DFT results

Zn2SeTe [P3m1], +2% biaxial strain in the (10-10) plane, other dimensions held
functional: PET-OMAD-S (machine-learned potential)
E_strained − E_unstrained: 7.790 meV atom⁻¹
mean in-plane stress σ_∥ (positive = tensile): 2.357 GPa

RbSrLaTeO6 [F-43m, No. 216], (111)-plane biaxial strain: -1.6%
functional: GGA-PBE
remark: doubtful: the cells may differ in a second way, such as a distortion that only some of them made, so their differences needn't come from the stated change
E_strained − E_unstrained: -7.280 meV atom⁻¹
mean in-plane stress σ_∥ (positive = tensile): -0.046 GPa

Ti2ZrMoS8 [C2/m, No. 12]
functional: GGA-PBEsol
average volume per atom: 18.9 Å3/atom

C, freestanding sheet, in-plane ε_xx = ε_yy = +1.2%
functional: GGA-PBEsol
remark: without LO-TO splitting
highest optical phonon frequency at Γ: 1510 1/cm

ZrSnTe4, freestanding sheet, in-plane ε_xx = ε_yy = +2%
functional: GGA-PBE
mean nearest-neighbor separation: 2.937 Å
out-of-plane distance between the outermost atoms: 3.506 Å
minimum first-shell coordination distance d_min of Zr: 2.922 Å
longest Zr–neighbour distance in the first coordination sphere: 2.936 Å

Ba2FeNbO6 [Amm2, No. 38], (001)-plane biaxial strain: +0.8%
functional: SevenNet-0 (machine-learned potential)
E_strained − E_unstrained: 1.360 meV atom⁻¹
mean in-plane stress σ_∥ (positive = tensile): 1.918 GPa

fcc Ni, magnetic ordering: ferromagnetic
functional: LDA
N(E) within ~0.4 eV of E_F: 1.552 states/eV per atom
spin polarization around the Fermi energy: -64.81 %
largest atomic spin magnetic moment: 0.638 Bohr magnetons
measured: Ni (Fm-3m): ordered moment 0.6 μB (for Ni, reduced to saturation at 0 K)

NaCrTeS4 [P2/m, No. 10], -4.5% [010] uniaxial strain
functional: GGA-PBEsol
magnetization M: 0.43 μB per atom

BiSb [Fm-3m]
functional: r²SCAN
energy relative to the P4/mmm phase: -26.03 meV atom⁻¹

Au2AgIn2 [P3m1]
functional: PBE+D3(BJ)
computed E_gap: 0.00 eV

10H-ZnS, (0001)-plane biaxial strain: -0.8%
functional: r²SCAN
unit-cell parameter a: 3.778 Å
cell length c: 31.27 Å
ρ: 4.184 g/cm^3
mean nearest-neighbor separation: 2.323 Å
minimum first-shell coordination distance d_min of S: 2.322 Å
longest S–neighbour distance in the first coordination sphere: 2.334 Å
measured: unstrained ZnS (10-layer polytype, P63mc): a = 3.824, c = 31.2 Å (diffraction); unstrained ZnS (phase not stated): density 4.075 g/cm³

RuTiV2O8 [Imm2, No. 44]
functional: PW91
N(E) within ~0.4 eV of E_F: 0.333 states/eV per atom

Hf2SiN4 [Cc, No. 9]
functional: HSE06@PBE
computed direct gap E_g,dir: 3.698 eV

rock-salt SnS [Fm-3m]
functional: GGA-PBEsol
isotropic aggregate V_P: 4.442 km s⁻¹
polycrystalline shear wave velocity: 2.478 km s⁻¹
elastic-constant Debye temperature T_D: 286.4 K
measured: SnS (Pnma): longitudinal speed of sound 3715 m/s (ultrasonic pulse echo), transverse speed of sound 1701 m/s (ultrasonic pulse echo), Debye temperature 198 K (from elastic constants, ultrasonic pulse echo)

ScGaIn2N4 [P-42m, No. 111]
functional: PET-OMat-S (machine-learned potential)
average volume per atom: 14.6 Å3/atom

Al8P3As5 [Pm, No. 6]
functional: GFN1-xTB (tight binding)
K_0: 69 GPa

HfWO5 [Pm]
functional: PBE0
computed direct gap E_g,dir: 3.680 eV

millerite (NiS) [R3m, No. 160], +2% biaxial strain parallel to (0001), zero out-of-plane strain
functional: GGA-PBEsol
N(E) within ~0.2 eV of E_F: 0.502 states/eV per atom
E_strained − E_unstrained: 9.832 meV atom⁻¹
mean in-plane stress σ_∥ (positive = tensile): 5.892 GPa

MoO3 [Cmcm, No. 63]
functional: rev-vdW-DF2
average volume per atom: 12.7 Å3/atom
measured: MoO3 (Pnma): volume 12.69 Å³/atom (diffraction)

Zn3S2Se [P3m1, No. 156]
functional: GGA-PBEsol
remark: without LO-TO splitting
highest optical phonon frequency at Γ: 332 1/cm

SnCd2F6 [Cmcm, No. 63]
functional: PET-MAD-S 1.6 (machine-learned potential)
average volume per atom: 14.0 Å3/atom

Sr3CaSe4 [Cmmm, No. 65]
functional: GGA-PBE
unit-cell parameter a: 8.796 Å
cell length b: 12.44 Å
cell length c: 4.398 Å
ρ: 4.271 g/cm^3
mean nearest-neighbor separation: 3.083 Å
minimum first-shell coordination distance d_min of Se: 3.055 Å

SnReS2Se2 [P3m1, No. 156]
functional: PBE+D3(BJ)
average volume per atom: 20.9 Å3/atom

Sn2Si3O10 [C2, No. 5]
functional: rigid-ion Morse (force field)
remark: without LO-TO splitting
highest optical phonon frequency at Γ: 989 1/cm

Ti6GaBSb [P-6, No. 174], under 8 GPa pressure
functional: LDA
computed E_gap: 0.00 eV

W3MoS3Se5 [Cm, No. 8]
functional: GFN1-xTB (tight binding)
average volume per atom: 18.3 Å3/atom

MoSSe [P-6m2]
functional: PBE+D3(BJ)
average volume per atom: 18.4 Å3/atom

Fe2CoPd [P4/mmm, No. 123], -4.5% biaxial strain parallel to (001), zero out-of-plane strain
functional: GGA-PBE
N(E) within ~0.2 eV of E_F: 0.833 states/eV per atom
Fermi-surface average of v_F: 3.174 10⁵ m/s
spin polarization around the Fermi energy: -58.33 %
largest atomic spin magnetic moment: 2.729 Bohr magnetons
E_strained − E_unstrained: 68.30 meV atom⁻¹
mean in-plane stress σ_∥ (positive = tensile): -20.66 GPa

Zr3Mo2CrN6 [P3m1, No. 156]
functional: GGA-PBEsol
remark: not the ground state
N(E) within ~0.4 eV of E_F: 0.467 states/eV per atom
spin polarization around the Fermi energy: 8.22 %
largest atomic spin magnetic moment: 1.711 Bohr magnetons

Mo3TlTe3 [P6_3/m, No. 176]
functional: GGA-PBEsol
average volume per atom: 25.1 Å3/atom
measured: volume 25.20 Å³/atom (diffraction)

Fe2MnPd3Ni2 [Amm2, No. 38]
functional: GGA-PBEsol
remark: not the ground state
ρ: 9.823 g/cm^3
mean nearest-neighbor separation: 2.545 Å
unit-cell parameter a: 3.722 Å
cell length b: 7.493 Å
cell length c: 7.314 Å
average nearest-neighbor distance at the 12-coordinate Mn site: 2.647 Å

Sc2InAl3N6 [Cm, No. 8]
functional: r²SCAN
computed E_gap: 2.20 eV